[PBE+D3(BJ)] monoclinic ordered MoSe0.25Te1.75 [Pm], +0.5% [100] uniaxial strain: unit-cell parameter a = 6.344 Å, lattice parameter b = 3.418 Å, cell length c = 13.15 Å, D_calc = 7.944 g/cm^3, mean nearest-neighbour (NN) spacing = 2.677 Å, d_min(Se–first shell) = 2.516 Å
[WC] cubic Ru1 Si2 [Fm-3m]: DOS near E_F (about ±0.2 eV) = 0.738 states/eV per atom, average electron speed at the Fermi level = 5.738 10⁵ m/s
[PBE+D3(BJ)] monoclinic Mo1 S4 Ta1 [C2/m]: d_min(S–first shell) = 2.416 Å, first-shell S bond distance (max.) = 2.455 Å
[revPBE] monoclinic ordered Sn0.5Si0.5O2 [P2_1]: electron effective mass = 0.64 m_e
[PET-OMat-S (machine-learned potential)] AlZrN2 [P-3m1]: lowest ω_opt(Γ) (< 0 if imaginary) = 146.4 cm-1
[AM05] Sr2HfZrO6 [P4/mmm] (remark: doubtful: it includes the strain energy of another functional's geometry): ΔH_f = -3.26 eV per atom
[r²SCAN] Ga1 N1: average volume per atom = 11.4 Å^3/atom; vs measured: volume 11.52 Å³/atom (diffraction)
[DFT-LDA] GaAlN2 [P3m1], P3m1 order with 38% unlike pairs (remark: doubtful: it includes the strain energy of another functional's geometry): energy measured from that of the P3m1 ordering with an unlike-pair fraction of 25% = 0.483 meV per atom
[GGA-PBEsol] Zr6AlSb [C2/m], +2% biaxial strain in the (001) plane: DOS near E_F (about ±0.2 eV) = 1.059 states/eV per atom, E_strained − E_unstrained = 5.328 meV per atom, mean biaxial stress (tension positive) = 2.193 GPa
[r²SCAN] alpha-cristobalite SiO2 [P4_12_12]: bulk modulus B = 15 GPa; vs measured: bulk modulus 11.5 GPa (α-cristobalite (cristobalite I))
[GGA-PBE] monoclinic Cu3 Ni2 [C2/m], biaxial ε_∥ = +1.2%, (001) plane (remark: doubtful): DOS near E_F (about ±0.2 eV) = 0.761 states/eV per atom
[HSE06@PBE] monoclinic Bi1 Ge2 S5 Sb1 [Cm], -1% [001] uniaxial strain: computed energy band gap = 0.65 eV
[DFT-LDA] Al6N3AsP2 [P31m]: computed energy band gap = 0.00 eV
[MACE-MPA-0 (machine-learned potential)] trigonal ordered Hg0.25Cd0.5Zn0.25O [P3m1]: bulk modulus B = 91 GPa
[GGA-PBEsol] CaSrSn2O6 [P4/mmm]: elastic stiffness coefficient c33 = 313.6 GPa, elastic stiffness coefficient c44 = 71.79 GPa, isotropic Poisson ratio (VRH) = 0.266, polycrystalline longitudinal sound velocity = 6.911 km/s, transverse acoustic velocity v_T in polycrystalline form = 3.901 km/s, elastic Debye temperature θ_D = 546.3 K
[GGA-PBE] monoclinic Ga1 H2 O4 Y1 [Pm], biaxial ε_∥ = -3%, (001) plane: average volume per atom = 9.6 Å^3/atom
[r²SCAN] CaCu5-type ThNi5: DOS near E_F (about ±0.2 eV) = 0.790 states/eV per atom, near-E_F spin polarization = -50.86 %, largest local magnetic moment (spin contribution) = 0.360 μB
[CHGNet 0.3.0 (machine-learned potential)] tetragonal Co3 Rh3 Ti2 [P-4m2], biaxial ε_∥ = +1.5%, (001) plane: average volume per atom = 13.2 Å^3/atom
[GFN1-xTB (tight binding)] rhombohedral C5 Pb1 Si4 [R3m]: computed energy band gap = 1.91 eV
[GGA-PBEsol] orthorhombic Mo4 P6 Ta1 W1 [Pmm2], biaxial ε_∥ = +1.6%, (010) plane: DOS near E_F (about ±0.4 eV) = 0.430 states/eV per atom, E_strained − E_unstrained = 8.340 meV per atom, mean biaxial stress (tension positive) = 5.706 GPa
[GGA-PBEsol] Mg4SeTe3 [P-4m2], +0.75% biaxial strain in the (100) plane: lowest ω_opt(Γ) (< 0 if imaginary) = 42.59 cm-1
[rSCAN] hexagonal Ag1 Au1 Li2 Sn2 [P-6m2], biaxial ε_∥ = -2%, (0001) plane: DOS near E_F (about ±0.2 eV) = 0.247 states/eV per atom
[GGA-PBEsol] cubic Pd3 Ti1 [Pm-3m], using the TiRh3 cell parameters: lowest ω_opt(Γ) (< 0 if imaginary) = 161.2 cm-1
[SCAN] TaVO5 [Cm]: computed energy band gap = 1.88 eV